DFT results

Formula, Symmetry, Method, Remark, Formation energy [eV/atom], expt.
cubic K2SiF6, -, r2SCAN, -, -3.37, formation enthalpy = -2956 kJ/mol (298 K)
orthorhombic Y3Ni2Si2, Immm, r2SCAN+rVV10, -, -0.74, -
monoclinic Ag8In3, C2/m, MS0, doubtful: it includes the strain energy of another functional's geometry, -0.08, -
orthorhombic GaAlNAs, Pmn21, PBEsol+D3, doubtful: it includes the strain energy of another functional's geometry, -0.56, -
NaHgF3, R3c, HSE06, -, -2.03, -
tetragonal Pt3Al, P4/mbm, r2SCAN, doubtful: it includes the strain energy of another functional's geometry, -0.74, formation enthalpy = -280 kJ/mol (quoted from the de Boer 1988 and Pretorius 1991 compilations)
SrCaMo2O8, I-4, PBEsol, -, -2.59, -
Sc8Si4Te3Se, R-3m, HSE06, doubtful: it includes the strain energy of another functional's geometry, -1.14, -
monoclinic Y6CoNiTe2, Pm, HSE06, -, -0.70, -
monoclinic Tl2ReCl2Br4, C2/m, PET-OMat-S (machine-learned potential), not the ground state, -0.84, -
hexagonal SrZnGa, P63/mmc, HSE06, doubtful: it includes the strain energy of another functional's geometry, -0.34, -
Hf4RuRh3, I4/mmm, r2SCAN, -, -0.86, -
monoclinic CoGe2, C2/m, LDA, doubtful: it includes the strain energy of another functional's geometry, -0.13, -
monoclinic ZrSn3S8, Cm, r2SCAN+D3(BJ), -, -0.87, -
tetragonal KHg4Bi3, P4/mmm, SevenNet-l3i5 (machine-learned potential), -, -0.08, -
tetragonal Ti2Ni2Ga, P4/mbm, SOGGA, doubtful: it includes the strain energy of another functional's geometry, -0.52, -
orthorhombic SrScAgSSe2, Cmcm, r2SCAN, -, -1.66, -
monoclinic Hf4TaMo3Ge4, Pm, PBEsol, -, -0.63, -
tetragonal In4GaAs4N, I4/m, PET-MAD-S 1.6 (machine-learned potential), -, 0.02, -
rhombohedral Rh3Sn4, R-3m, SOGGA, doubtful: it includes the strain energy of another functional's geometry, -0.43, -
monoclinic HfTiV10, C2/m, PBEsol, -, 0.09, -
antifluorite Li2S, Fm-3m, r2SCAN, -, -1.54, formation enthalpy = -445.6 kJ/mol
orthorhombic MgGeSbAs, I212121, PET-OMAD-S (machine-learned potential), -, -0.12, -
orthorhombic Au2GaSn2, Cmc21, PET-OMat-S (machine-learned potential), -, -0.15, -
monoclinic BaZrWN4, P21/m, PET-OMAD-S (machine-learned potential), -, -1.04, -
SnPtO4, Cmmm, optB88-vdW, doubtful: it includes the strain energy of another functional's geometry, -1.15, -
rhombohedral YGa3, R-3m, r2SCAN, -, -0.58, -
rhombohedral Ga7N4P3, R3m, r2SCAN, -, -0.33, -
Rb2Be8AsP5, P2/m, r2SCAN, -, -0.38, -
hexagonal Au6InSb, P-6m2, MACE-MPA-0 (machine-learned potential), -, -0.03, -
tetragonal Ti4NbGe3, I4/mcm, rev-vdW-DF2, doubtful: it includes the strain energy of another functional's geometry, -0.59, -
tetragonal Ca4Ag3AuPb8, I-42m, r2SCAN+SOC, doubtful: it includes the strain energy of another functional's geometry, -0.37, -